Computed values

L10 PdPt | PBE (remark: without LO-TO splitting) | top zone-centre optical mode 200 cm-1
rock-salt HfC (Fm-3m, cubic), +2% [001] uniaxial strain | PBEsol | density of electronic states g(E) within roughly 0.2 eV on either side of the Fermi level 0.145 states/eV per atom | E_strained − E_unstrained 7.361 meV atom⁻¹ | uniaxial normal stress (compression negative) 9.293 GPa
PbSn3Cd4 (I-42m, tetragonal) | PBE+D3 (remark: doubtful: it includes the strain energy of another functional's geometry) | formation enthalpy 0.08 eV atom⁻¹
AgHgPd2 (C2/m, monoclinic) | PET-OMat-S (machine-learned potential) | formation enthalpy -0.08 eV atom⁻¹
PtMnP (P-62m, hexagonal) | MACE-MPA-0 (machine-learned potential) | formation enthalpy -0.43 eV atom⁻¹
Sc8AlInN10 (R-3m), at 3 GPa | PBE | a-axis length 3.176 Å | unit-cell edge length c 77.13 Å | ρ 4.743 g cm⁻³ | average nearest-neighbor distance 2.229 Å | minimum first-shell distance around Sc 2.220 Å | longest Sc–neighbour distance in the first coordination sphere 2.251 Å
CuFeV4O12 (P-1) | CHGNet 0.3.0 (machine-learned potential) (remark: without LO-TO splitting) | top zone-centre optical mode 881 cm-1
In2PBi (P3m1, trigonal) | LDA | density of electronic states g(E) within roughly 0.2 eV on either side of the Fermi level 0.151 states/eV per atom | avg. Fermi velocity v_F 3.350 10⁵ m/s
hcp Cu | SevenNet-l3i5 (machine-learned potential) | average volume per atom 11.8 Å³ per atom [experiment: Cu (Fm-3m): volume 11.49 Å³/atom (180 K, diffraction)]
Ti2O3 (R-3m), at 6 GPa | PBE+U | average volume per atom 17.5 Å³ per atom [experiment: Ti2O3 (R-3c) at ambient pressure: volume 10.53 Å³/atom (diffraction)]
SnHfSr2O6 (C2/m, monoclinic) | r2SCAN | calculated E_g^dir 4.987 eV
Al3BSb4 (P-43m, cubic), -1% [001] uniaxial strain | PBE | E_strained − E_unstrained 0.524 meV atom⁻¹ | uniaxial normal stress (compression negative) -0.604 GPa
GeSi5N8 (Pm, monoclinic) | GFN1-xTB (tight binding) | calculated E_g^dir 4.119 eV
LiNaClBr (R3m, rhombohedral) | LDA (VWN) | electron effective mass m* 0.37 mₑ
SnSiO4 (F222) | HSE06 | calculated E_g^dir 4.262 eV
Al10NbW (P312, trigonal) | PBEsol | average volume per atom 15.5 Å³ per atom
L12 Al3Ta, same cell size and shape as TaIr3 | SevenNet-0 (machine-learned potential) (remark: without LO-TO splitting) | top zone-centre optical mode 302 cm-1
K3TaNb2O9 (P4mm) | PBEsol | average volume per atom 12.7 Å³ per atom
B2 AlNi (Pm-3m, cubic), -1% [111] uniaxial strain | PBEsol (remark: without LO-TO splitting) | top zone-centre optical mode 318 cm-1
GaInSe2, freestanding sheet | HSE06@PBE (remark: doubtful) | ionization potential 6.29 eV
Sn2CuAg5 (Pmm2, orthorhombic) | PW91 | formation enthalpy 0.03 eV atom⁻¹
FeBiO3 (P4mm, tetragonal) | AM05 (remark: doubtful: it includes the strain energy of another functional's geometry) | formation enthalpy -1.19 eV atom⁻¹
Cu5Ag3O4 (Cm, monoclinic), (001)-plane biaxial strain: +1.5% | PBEsol (remark: doubtful: the gap is so narrow that the bands may be inverted) | electron effective mass m* 0.75 mₑ
GaMoAs (I4mm, tetragonal) | LDA | formation enthalpy -0.27 eV atom⁻¹